First-principles data

zinc-blende ZnTe, under biaxial strain of -0.5% in the (111) plane
functional: PBEsol on HSE06 bands + spin-orbit coupling
electron mobility at 300 K (mean over directions): 1455 cm²/(V s)
electron mobility at 300 K (in the strained plane, on average): 1445 cm²/(V s)
electron mobility at 300 K (normal to the strained plane): 1476 cm²/(V s)
hole mobility at 300 K (mean over directions): 194.3 cm²/(V s)
hole mobility at 300 K (in the strained plane, on average): 228.8 cm²/(V s)
hole mobility at 300 K (normal to the strained plane): 125.3 cm²/(V s)
experimental value: unstrained ZnTe (F-43m): electron mobility = 340 cm²/(V s) (298 K); unstrained ZnTe (zinc blende, F-43m): hole mobility = 100 cm²/(V s) (approximate)

B2 osmium monosilicide
functional: optB88-vdW
formation energy: -0.10 eV/atom
experimental value: OsSi (P213): formation enthalpy = -65.2 kJ/mol (298 K)

Cd4SeTe3 [P-4m2]
functional: PBEsol
bulk modulus: 44 GPa

lanthanum ruthenium silicide (LaRu₂Si₂) [I4/mmm, No. 139]
functional: SevenNet-0 (machine-learned potential)
volume: 18.0 Å³/atom

ruthenium osmium silicide (RuOsSi₂) [P4/mmm, No. 123]
functional: PBE
remark: doubtful: it includes the strain energy of another functional's geometry
energy of mixing from OsSi and RuSi in the Pm-3m structure: 2.115 meV/atom

Rh-Cu-Al compound Rh₂CuAl [P4/mmm, No. 123]
functional: PBEsol
formation energy: -0.52 eV/atom

B4 zinc oxide, under biaxial strain of -1% in the (0001) plane
functional: r²SCAN
volume: 11.8 Å³/atom
experimental value: unstrained ZnO (P63mc): volume = 11.90 Å³/atom (293 K, diffraction)

beryllium magnesium zinc telluride (BeMgZnTe₃) [P3m1, No. 156]
functional: PET-OMAD-S (machine-learned potential)
volume: 27.6 Å³/atom

Sr-La-Bi compound Sr₃LaBi₂ [Immm, No. 71]
functional: r²SCAN
formation energy: -0.89 eV/atom

ScCdGe [P63mc]
functional: PBEsol
remark: without LO-TO splitting
highest zone-center phonon: 229 cm-1

hcp cadmium, +1.5% biaxial (101̄0) strain at constant perpendicular cell length
functional: r²SCAN
mean Fermi velocity: 13.32 10⁵ m/s
Drude plasma energy (mean over directions): 7.757 eV
resistivity times mean free path, ρλ (mean over directions): 12.79 10⁻¹⁶ Ω m²
mean in-plane stress, positive in tension: 1.684 GPa

breithauptite (NiSb) [P63/mmc]
functional: r²SCAN
resistivity times mean free path, ρλ (in the basal plane): 9.839 10⁻¹⁶ Ω m²
resistivity times mean free path, ρλ (along c): 10.35 10⁻¹⁶ Ω m²

ordered AgIn₀.₅Ga₀.₅ [P4/mmm, No. 123]
functional: r²SCAN+rVV10+SOC
formation energy: 0.05 eV/atom

CuAu-ordered Ga2PAs [P-4m2], +0.75% biaxial strain in the (001) plane
functional: PBEsol
bulk modulus: 75 GPa

D022 niobium trialuminide [I4/mmm, No. 139]
functional: PBEsol+SOC
theoretical band gap: 0.00 eV
experimental value: NbAl3 (tI8 (Al3Ti type), I4/mmm): band gap = 0 eV (a metal, no gap)

alpha-diplatinum silicide, pressurized to 5 GPa
functional: LDA
density of states within about 0.2 eV of the Fermi level: 0.245 states/eV per atom
mean Fermi velocity: 10.51 10⁵ m/s

rhombohedral germanium telluride, under biaxial strain of -1% in the (0001) plane
functional: PBE
volume: 28.2 Å³/atom
experimental value: unstrained GeTe (Fm-3m): volume = 26.81 Å³/atom (diffraction)

gallium fluoride [R3̄c, No. 167]
functional: PBE
electron effective mass: 0.50 m_e

fcc Ir [Fm-3m], at 10 GPa
functional: r²SCAN
resistivity at 300 K: 4.1 μΩ cm
experimental value: Ir (cubic, Fm-3m) at ambient pressure: resistivity = 4.7 μΩ cm (273 K)

rock-salt TaC [Fm-3m]
functional: PET-OMAD-S (machine-learned potential)
volume: 10.9 Å³/atom
experimental value: volume = 11.04 Å³/atom (diffraction)

titanium aluminide [P3̄m1, No. 164], m/n superlattice, m = 4, n = 4
functional: PBEsol
volume: 16.5 Å³/atom

ordered Sn₀.₂₅Si₀.₇₅ [P4̄m2, No. 115]
functional: r²SCAN
volume: 23.4 Å³/atom

rock-salt scandium nitride, pressurized to 1.5 GPa
functional: LDA
volume: 10.8 Å³/atom
experimental value: ScN (Fm-3m) at ambient pressure: volume = 11.46 Å³/atom (diffraction)

bcc molybdenum, uniaxially strained by +3% along [111], zero transverse strain
functional: r²SCAN
resistivity from phonons at 300 K (in the basal plane): 6.098 μΩ cm
resistivity from phonons at 300 K (along c): 6.110 μΩ cm
electron-phonon coupling constant λ: 0.440
electrons' mean free path at 300 K: 12.28 nm
experimental value: unstrained Mo (Im-3m): resistivity = 5.2 μΩ cm (293 K), resistivity = 5.2 μΩ cm (bulk), electron–phonon coupling constant = 0.41 (by McMillan's formula, inverted McMillan formula from Tc and the Debye temperature)